{"compound": "Mo3VS8", "space_group": "Pmm2", "method": "GGA-PBE", "near-Fermi-level density of states (DOS, window half-width ≈ 0.4 eV) [states/eV per atom]": 0.239}
{"compound": "zinc blende aluminum phosphide", "method": "GGA-PBEsol", "cell volume per atom [Å³ per atom]": 20.5}
{"compound": "1T-platinum ditelluride", "system": "iodine substituting for tellurium, substituted fraction x = 1/18", "method": "GGA-PBE", "remark": "doubtful: the average over energy may be far from the value at the Fermi level itself, and can even change the other way", "near-Fermi-level density of states (DOS, window half-width ≈ 0.4 eV) [states/eV per atom]": 0.394}
{"compound": "strontium hafnate", "space_group": "Pnma", "method": "GGA-PBEsol", "calculated bandgap energy [eV]": 4.16, "measured": "SrHfO3 (Pnma): band gap 6.1 eV (film, spectroscopic ellipsometry)"}
{"compound": "barium disulfide", "space_group": "C2/c", "system": "neutral missing barium atom, supercell size: 24 atoms, chemical potential limit: Ba-rich", "method": "GGA-PBE", "remark": "doubtful", "E_f [eV]": 6.23}
{"compound": "rock-salt ScN", "space_group": "Fm-3m", "system": "(001) surface, 18.1 Å film", "method": "GGA-PBE", "vacuum work function [eV]": 3.57}
{"compound": "LaYSc2O6", "space_group": "R3", "method": "RPBE", "remark": "doubtful", "directionally averaged hole effective mass (harmonic mean) [mₑ]": 2.148}
{"compound": "ScGaAl2O6", "space_group": "R3", "system": "neutral missing scandium atom, 40-atom host supercell", "method": "GGA-PBEsol", "average outward movement of the atoms coordinating the defect site [Å]": 0.153, "largest displacement of a host atom [Å]": 0.200}
{"compound": "Sn4Se3S5", "space_group": "Cm", "method": "MACE-MPA-0+D3(BJ) (machine-learned potential)", "remark": "without LO-TO splitting", "highest phonon wavenumber at q = 0 (without LO–TO splitting) [cm^-1]": 301}
{"compound": "TiCu6Ni", "space_group": "Pmm2", "method": "LDA", "near-Fermi-level density of states (DOS, window half-width ≈ 0.4 eV) [states/eV per atom]": 0.698}
{"compound": "InGaAsP", "space_group": "P3m1", "system": "(11-20)-oriented surface, thickness t = 6.2 Å", "method": "GGA-PBE", "avg. NN distance rNN [Å]": 2.440, "slab thickness between the outermost nuclei [Å]": 4.586, "shortest interatomic distance [Å]": 2.329}
{"compound": "ZrTiNbN3", "space_group": "Imm2", "method": "GGA-PBE", "cell volume per atom [Å³ per atom]": 10.9}